HfMn4Al8 in I4/mmm by MACE-MPA-0 (machine-learned potential) → shear modulus (Hill average) 77.73 GPa, Young's modulus (Hill average) 189.3 GPa, elastic constant C11 273.9 GPa, elastic constant C12 44.21 GPa, elastic constant C13 49.43 GPa, elastic constant C33 187.0 GPa
tetragonal BiIO in P4/nmm by PBE+D3(BJ) → shear modulus (Hill average) 21.77 GPa, Young's modulus (Hill average) 54.15 GPa, elastic constant C11 102.5 GPa, elastic constant C12 42.11 GPa, elastic constant C13 16.93 GPa
beta-AgLi in Pm-3m by MACE-MPA-0 (machine-learned potential) → shear modulus (Hill average) 15.35 GPa, Young's modulus (Hill average) 40.78 GPa, elastic constant C11 45.86 GPa, elastic constant C12 36.44 GPa, elastic constant C44 31.95 GPa, Poisson's ratio (Hill average) 0.328
As2In3P in Imm2 by PET-MAD-S 1.6 (machine-learned potential) → shear modulus (Hill average) 25.72 GPa, Young's modulus (Hill average) 67.30 GPa, Poisson's ratio (Hill average) 0.308, Vickers hardness (empirical estimate) 3.883 GPa, longitudinal speed of sound in a polycrystal 4.189 km/s, transverse speed of sound in a polycrystal 2.205 km/s
purple gold (Al2Au), same cell size and shape as AuGa2 by CHGNet 0.3.0 (machine-learned potential) → shear modulus (Hill average) 4.98 GPa, Young's modulus (Hill average) 14.60 GPa, elastic constant C11 75.95 GPa, elastic constant C12 66.45 GPa, elastic constant C44 5.15 GPa, Poisson's ratio (Hill average) 0.465
Au3Pd5Sn8 in Pm by MACE-MPA-0 (machine-learned potential) → shear modulus (Hill average) 22.01 GPa, Young's modulus (Hill average) 60.71 GPa, Poisson's ratio (Hill average) 0.379, longitudinal speed of sound in a polycrystal 3.390 km/s, transverse speed of sound in a polycrystal 1.496 km/s, elastic Debye temperature 179.8 K
Br2GeLa2 in R-3m, same cell size and shape as La2GeI2 by MACE-MPA-0+D3(BJ) (machine-learned potential) → shear modulus (Hill average) 6.35 GPa, Young's modulus (Hill average) 15.92 GPa, elastic constant C11 50.02 GPa, elastic constant C12 17.16 GPa, elastic constant C13 1.46 GPa, elastic constant C33 5.72 GPa
FePV in F-43m by DFT (PBEsol) → shear modulus (Hill average) 117.5 GPa, Young's modulus (Hill average) 301.7 GPa, elastic constant C11 372.4 GPa, elastic constant C12 162.1 GPa, elastic constant C44 126.6 GPa
CoPtRuSi6 in Imm2 by PET-OMat-S (machine-learned potential) (remark: doubtful: it relaxed to a cell whose proportions differ from the given one's by over 8%) → shear modulus (Hill average) 55.39 GPa, Young's modulus (Hill average) 147.8 GPa, Poisson's ratio (Hill average) 0.334, longitudinal speed of sound in a polycrystal 5.788 km/s, transverse speed of sound in a polycrystal 2.887 km/s, elastic Debye temperature 395.1 K
NiS in R-3m by MACE-MPA-0 (machine-learned potential) → shear modulus (Hill average) 53.54 GPa, Young's modulus (Hill average) 142.0 GPa, Poisson's ratio (Hill average) 0.327, longitudinal speed of sound in a polycrystal 6.060 km/s, transverse speed of sound in a polycrystal 3.075 km/s, elastic Debye temperature 433.0 K [expt.: NiS (P63/mmc): Debye temperature = 373 K (calorimetric, low-temperature heat capacity)]
La2Rh2Li in P4/mbm by PET-OMAD-S (machine-learned potential) → shear modulus (Hill average) 18.36 GPa, Young's modulus (Hill average) 50.55 GPa, elastic constant C11 79.28 GPa, elastic constant C12 61.33 GPa, elastic constant C13 55.51 GPa, elastic constant C33 119.0 GPa
Si-XII by DFT-LDA → shear modulus (Hill average) 67.43 GPa, Young's modulus (Hill average) 161.7 GPa, energy relative to the diamond structure 134.9 meV/atom, Poisson's ratio (Hill average) 0.199, Vickers hardness (empirical estimate) 10.18 GPa, longitudinal speed of sound in a polycrystal 8.186 km/s [expt.: Si (Fd-3m): shear modulus = 65.97 GPa (298 K, quasi-isotropic), Poisson's ratio = 0.22 (298 K), Vickers hardness = 12 GPa; Si (diamond structure, Fd-3m): longitudinal speed of sound = 8433 m/s, or 8.433 km/s; Si (diamond, Fd-3m): Young's modulus = 160 GPa]
AlP in Pa-3 by GFN1-xTB (tight binding) → shear modulus (Hill average) 35.87 GPa, Young's modulus (Hill average) 91.04 GPa, elastic constant C11 117.7 GPa, elastic constant C12 39.63 GPa, elastic constant C44 33.90 GPa, Poisson's ratio (Hill average) 0.269
Pd3Fe in Pm-3m, on the lattice of Ni3Fe by MACE-MPA-0 (machine-learned potential) → shear modulus (Hill average) 190.8 GPa, Young's modulus (Hill average) 518.2 GPa, elastic constant C11 776.2 GPa, elastic constant C12 525.1 GPa, elastic constant C44 252.6 GPa, Poisson's ratio (Hill average) 0.358
Ir6MoNb in P-6m2 by SevenNet-0 (machine-learned potential) → shear modulus (Hill average) 74.43 GPa, Young's modulus (Hill average) 206.6 GPa, elastic constant C11 407.4 GPa, elastic constant C12 264.7 GPa, elastic constant C13 247.9 GPa, elastic constant C33 423.4 GPa
ClLi4P in R-3m by PET-OMat-S (machine-learned potential) → shear modulus (Hill average) 16.27 GPa, Young's modulus (Hill average) 39.54 GPa, elastic constant C11 65.72 GPa, elastic constant C12 14.21 GPa, elastic constant C13 5.18 GPa, elastic constant C33 37.90 GPa
zinc-blende CHf by DFT-LDA → shear modulus (Hill average) 24.77 GPa, Young's modulus (Hill average) 70.92 GPa, elastic constant C11 182.2 GPa, elastic constant C12 168.9 GPa, elastic constant C44 54.78 GPa [expt.: CHf (B1 NaCl, Fm-3m): shear modulus = 193 GPa; CHf (rock salt, Fm-3m): Young's modulus = 424 GPa]
ordered Sn0.5Ge1.5SiN4 in C2 by PET-MAD-S 1.6 (machine-learned potential) → shear modulus (Hill average) 107.3 GPa, Young's modulus (Hill average) 275.7 GPa
ordered Hf1.5Zr0.5N in Cc by SevenNet-l3i5 (machine-learned potential) → shear modulus (Hill average) 57.11 GPa, Young's modulus (Hill average) 154.6 GPa, highest zone-centre vibration of the computed cell 515.4 cm⁻¹, energy relative to the Amm2 order 1.241 meV/atom
AlAs2In2P in I-4m2, same cell size and shape as In2GaPAs2 by PET-OMat-S+D3(BJ) (machine-learned potential) → shear modulus (Hill average) 30.18 GPa, Young's modulus (Hill average) 77.81 GPa, elastic constant C11 109.2 GPa, elastic constant C12 26.80 GPa, elastic constant C13 48.32 GPa, elastic constant C33 87.70 GPa
BiNaSeTe in P3m1 by PET-OMat-S (machine-learned potential) → shear modulus (Hill average) 4.23 GPa, Young's modulus (Hill average) 11.74 GPa, elastic constant C11 35.51 GPa, elastic constant C12 32.54 GPa, elastic constant C13 12.71 GPa, elastic constant C33 12.57 GPa
ordered MgS0.5Se0.375Te0.125 in P3m1 by MACE-MPA-0 (machine-learned potential) → shear modulus (Hill average) 16.47 GPa, Young's modulus (Hill average) 44.45 GPa, elastic constant C11 73.40 GPa, elastic constant C12 41.21 GPa, elastic constant C13 33.06 GPa, elastic constant C33 81.92 GPa
LiPb2Zr in P4/nmm by PET-MAD-S 1.6 (machine-learned potential) → shear modulus (Hill average) 36.38 GPa, Young's modulus (Hill average) 90.18 GPa, elastic constant C11 117.9 GPa, elastic constant C12 62.70 GPa, elastic constant C13 32.99 GPa, elastic constant C33 64.53 GPa
Co2PtSi6 in Immm by MACE-MPA-0 (machine-learned potential) → shear modulus (Hill average) 42.67 GPa, Young's modulus (Hill average) 117.6 GPa
MgNaSb in P4/nmm by PET-OMat-S (machine-learned potential) → shear modulus (Hill average) 14.19 GPa, Young's modulus (Hill average) 36.13 GPa, elastic constant C11 57.15 GPa, elastic constant C12 8.09 GPa, elastic constant C13 15.33 GPa, elastic constant C33 47.29 GPa
WMoO6 in P4/mmm by PET-MAD-S 1.6 (machine-learned potential) → shear modulus (Hill average) 116.2 GPa, Young's modulus (Hill average) 296.3 GPa, elastic constant C11 567.4 GPa, elastic constant C12 45.90 GPa, elastic constant C13 45.61 GPa, elastic constant C33 564.0 GPa
Co6FeMn in P4/mmm by PET-OMat-S (machine-learned potential) → shear modulus (Hill average) 82.60 GPa, Young's modulus (Hill average) 191.0 GPa, elastic constant C11 147.7 GPa, elastic constant C12 62.99 GPa, elastic constant C13 64.09 GPa, elastic constant C33 156.8 GPa
AsMgNa in P4/nmm by DFT (PBEsol) → shear modulus (Hill average) 21.20 GPa, Young's modulus (Hill average) 53.01 GPa, elastic constant C11 79.15 GPa, elastic constant C12 6.80 GPa, elastic constant C13 20.11 GPa
CdAl7 in P4/mmm by PET-OMat-S (machine-learned potential) → shear modulus (Hill average) 18.50 GPa, Young's modulus (Hill average) 50.99 GPa, elastic constant C11 92.00 GPa, elastic constant C12 63.41 GPa, elastic constant C13 54.45 GPa, elastic constant C33 100.6 GPa
AlInSe3 in P6_3/mmc, same cell size and shape as InAlS3 by DFT (PBE) → shear modulus (Hill average) 15.86 GPa, Young's modulus (Hill average) 45.62 GPa, elastic constant C11 139.2 GPa, elastic constant C12 137.5 GPa, elastic constant C13 81.78 GPa
SeSn in Fm-3m, same cell size and shape as CdSe by DFT (PBE) → shear modulus (Hill average) 30.53 GPa, Young's modulus (Hill average) 82.34 GPa, elastic constant C11 228.9 GPa, elastic constant C12 21.37 GPa, elastic constant C44 8.99 GPa, Poisson's ratio (Hill average) 0.348 [expt.: unstrained SeSn (Pnma): Young's modulus = 26.4 GPa (ultrasonic pulse echo); unstrained SeSn (α, Pnma): shear modulus = 16 GPa, Poisson's ratio = 0.22]
CoFeMnNi in P2/m by MEAM (force field) → shear modulus (Hill average) 64.67 GPa, Young's modulus (Hill average) 173.5 GPa, Poisson's ratio (Hill average) 0.342, longitudinal speed of sound in a polycrystal 5.708 km/s, transverse speed of sound in a polycrystal 2.800 km/s, elastic Debye temperature 414.8 K [expt.: CoFeMnNi (Fm-3m): shear modulus = 77 GPa (polycrystal), Poisson's ratio = 0.22 (polycrystal)]